Calculations on a (110) slab of chalcopyrite CuInSe<sub>2</sub> in I-42d (d<sub>slab</sub> = 4.1 Å) with PBE+D3 (remark: doubtful: it includes the strain energy of another functional's geometry) yield a surface energy γ of 0.51 J m⁻².

Calculations on a (100) slab of orthorhombic HfGeO<sub>4</sub> in Cmmm (d<sub>slab</sub> = 9.8 Å) with SevenNet-0+D3(BJ) (machine-learned potential) yield a surface energy γ of 1.25 J m⁻².

With PBEsol, we obtain for orthorhombic CsRbCu<sub>2</sub>O<sub>4</sub> in Amm2 a m<sub>e</sub>* of 1.46 m_e.

With PBEsol, we obtain for a (0001) slab of ilmenite-type MnNiO<sub>3</sub> in R-3 (d<sub>slab</sub> = 4.6 Å) (remark: not the ground state; doubtful) a work function φ of 5.30 eV.

With PBEsol, we obtain for a (11-20) slab of hexagonal ZrMoN<sub>2</sub> in P-6m2 (d<sub>slab</sub> = 8.8 Å) a density of states within about 0.2 eV of the Fermi energy of 0.493 states/eV per atom.

Calculations on the (010) surface of Zr3CN2 in Immm (9.3 Å film) with PBEsol yield a density of states within about 0.2 eV of the Fermi energy of 0.242 states/eV per atom.

With rigid-ion Morse (force field), we obtain for a (100) slab of rutile-type ZrO<sub>2</sub> (d<sub>slab</sub> = 9.7 Å) a surface energy γ of 2.51 J m⁻². In experiments on ZrO2 (monoclinic, P21/c), the mean surface energy is 1.9 J/m² (surface enthalpy, derived from calorimetric data).

Calculations on the (100) surface of Pt2GeSi in Pmn21 (7.2 Å film) with PBE yield a density of states within about 0.2 eV of the Fermi energy of 0.390 states/eV per atom.

Calculations on monoclinic SnPtS<sub>2</sub>Se<sub>2</sub> in Pm with rev-vdW-DF2 (remark: doubtful: it includes the strain energy of another functional's geometry) yield a formation energy of -0.41 eV/atom.

With rev-vdW-DF2, we obtain for a sheet of HfTiS2Se2 a density of states within about 0.4 eV of the Fermi energy of 0.154 states/eV per atom.

With MACE-MPA-0 (machine-learned potential), we obtain for the neutral point defect C<sub>i</sub> in tetragonal RuCuAl<sub>4</sub> in P4/mmm (24 atoms per supercell, pure elements as reference) an energy of formation of 1.43 eV.

With revPBE, we obtain for a (100) slab of orthorhombic PdNiSi<sub>2</sub> in Pmn2<sub>1</sub> (d<sub>slab</sub> = 5.1 Å) a work function φ of 4.27 eV.

With PBEsol, we obtain for rhombohedral In<sub>2</sub>ScGaO<sub>6</sub> in R3 a volumetric mass density of 6.314 g/cc, a ⟨d<sub>NN</sub>⟩ of 2.024 angstrom, a length of lattice vector a of 5.324 angstrom, a c-axis length of 14.15 angstrom, an average distance from Sc to its 6 nearest neighbors of 2.118 angstrom and an average distance from Ga to its 6 nearest neighbors of 2.020 angstrom.

Calculations on a (0001) slab of β-Sn<sub>3</sub>N<sub>4</sub> (d<sub>slab</sub> = 8.6 Å) with PBEsol yield a VBM depth below vacuum of 5.79 eV. As measured, Sn3N4 (Fd-3m) has an ionisation energy of 5.9 eV (film).

With r2SCAN, we obtain for a (110) slab of CuAu-type NaBi (d<sub>slab</sub> = 9.6 Å) (remark: doubtful) a surface energy γ of 0.27 J m⁻².

With PBE, we obtain for rock salt HfN a density of states within about 0.2 eV of the Fermi energy of 0.316 states/eV per atom and an avg. Fermi velocity v<sub>F</sub> of 10.58 10⁵ m/s.

Calculations on a (100) slab of orthorhombic NiCu<sub>2</sub> in Immm (d<sub>slab</sub> = 6.2 Å) with PBEsol yield a work function φ of 4.64 eV.

Calculations on a sheet of InI in Cmcm (2 layers) with rev-vdW-DF2 yield an electron affinity of 3.21 eV.

Calculations on a (001) slab of tetragonal WGe<sub>2</sub> in I4/mmm (d<sub>slab</sub> = 16.4 Å) with PW91 yield a work function φ of 4.54 eV.

Calculations on monoclinic Li<sub>3</sub>Al<sub>2</sub>GaO<sub>6</sub> in C2/m with HSE06@PBE yield a calculated E<sub>gap</sub> of 7.04 eV.

With LDA, we obtain for the point defect Cl<sub>Se</sub> in a sheet of TaSe<sub>2</sub> (with 4.17% chlorine) a work function φ of 5.63 eV.

With r²SCAN+rVV10, we obtain for C14 TaCo<sub>2</sub> a magnetic moment per atom of 1.02 Bohr magnetons per atom.

Calculations on the (100) surface of Zn5Se4Te in I-4m2 (4.1 Å film) with BLYP+D3(BJ) yield a VBM depth below vacuum of 4.99 eV.

Calculations on the (100) surface of RuCoGeSi in P21 (13.9 Å film) with r2SCAN yield a density of states within about 0.2 eV of the Fermi energy of 0.366 states/eV per atom, a spin polarization ratio near the Fermi energy of -12.35 % and a maximum local spin moment of 1.001 Bohr magnetons.